Simulation summary

[r2SCAN] AlRu, film, in (110) orientation,, approx. thickness 12 Å, Ti instead of the outermost Al: work function φ = 4.75 eV
[LDA] ZnHgF4, film, in (100) orientation,, t_film ≈ 10 Å, surface ∥ parent {110}_tet, Br replacing the outermost F: work function φ = 6.13 eV
[LDA] ZrPtGe2 [Pmn21], (100) surface, 4.1 Å film: work function φ = 4.56 eV
[PBE] NiCoSi2 (100) [Pmn21], 9.5 Å thick film: work function φ = 4.69 eV
[LDA] MoWSi4, film, in (100) orientation,, t_film ≈ 8 Å, surface ∥ parent {001}_tet, Ge replacing the outermost Si: work function φ = 4.59 eV
[LDA] NbHfS4, neutral niobium-on-hafnium antisite defect in a sheet, +1% in-plane biaxial strain, 36-atom supercell: work function φ = 5.74 eV
[LDA] FeNiB2, (010) film, about 9 Å thick (on the ordered crystal's own axes), with Co for the outermost Fe: work function φ = 5.30 eV
[PBEsol] NbZrHfN3 (11-20) [P3m1], 7.9 Å thick film: work function φ = 3.41 eV
[PBE] NiAuSn2 [P-3m1], (11-20) surface, 10.4 Å film: work function φ = 4.48 eV
[PBEsol] NiCoW2 (110) [Pmmm], 6.4 Å thick film: work function φ = 5.20 eV
[rSCAN] C40 TaGe2 (0001), 6.8 Å thick film: work function φ = 4.47 eV
[PBEsol] Cu3Sn [P63/mmc], (0001) surface, 4.2 Å film: work function φ = 4.49 eV
[LDA] δ1-MoN (11-20), 7.1 Å thick film: work function φ = 4.61 eV; vs measured: MoN (phase not stated): work function = 5.33 eV (capacitor top electrode material)
[r2SCAN] WGeSi, (110) film, about 14 Å thick: work function φ = 4.30 eV
[PBE+D3] Al4Cu (001) [C2/m], 17.8 Å thick film: work function φ = 4.45 eV
[rev-vdW-DF2] CuSn4 [Ccce], (110) surface, 11.1 Å film: work function φ = 4.34 eV
[vdW-DF-cx] Pd4S (100) [P-421c], 10.4 Å thick film: work function φ = 4.76 eV
[LDA] HfZrTiSe6 [P312], sheet, 1 layer: work function φ = 5.51 eV
[RPBE] MnP-type NiSi [Pnma], (001) surface, 11.0 Å film: work function φ = 4.28 eV; vs measured: NiSi (Pnma): work function = 4.7 eV
[PBE] MnMgGe (100) [P4/nmm], 5.8 Å thick film: work function φ = 4.08 eV
[rVV10] SnVS4 [C2/m], 2D slab, layer number N = 1 (remark: doubtful: the cells may differ in a second way, such as a distortion that only some of them made, so their differences needn't come from the stated change): work function φ = 6.19 eV
[PBEsol] AlZrC2 (110) [P4/mmm], 11.4 Å thick film: work function φ = 4.14 eV
[rVV10] TiZrN2 (110) [P4/mmm], 6.7 Å thick film: work function φ = 2.69 eV
[PBE] PtIrSi2 (001) [P21/m], 6.1 Å thick film: work function φ = 4.43 eV
[PBE] YLa (11-20) [R3m], 7.4 Å thick film: work function φ = 2.82 eV
[PBEsol] Ti2SiGe3 (100) [C2], 6.4 Å thick film: work function φ = 4.32 eV
[HSE06] rhombohedral graphite (C), 2D slab, 2 layers thick (remark: doubtful): work function φ = 4.33 eV; vs measured: C (graphene, P63/mmc): work function = 4.6 eV (monolayer)
[PBEsol] ReW3 (010) [Immm], 8.9 Å thick film: work function φ = 5.02 eV
[rev-vdW-DF2] PdBr2 [R-3m], 2D slab, layer number N = 1: work function φ = 5.61 eV
[LDA] Zr3Si2, film, in (100) orientation,, roughly 11 angstroms thick: work function φ = 3.32 eV
[r2SCAN] NbNi2Al [Fm-3m], (110) surface, 8.4 Å film: work function φ = 4.33 eV
[PBE] ReMoSe2S2, 2D slab: work function φ = 4.35 eV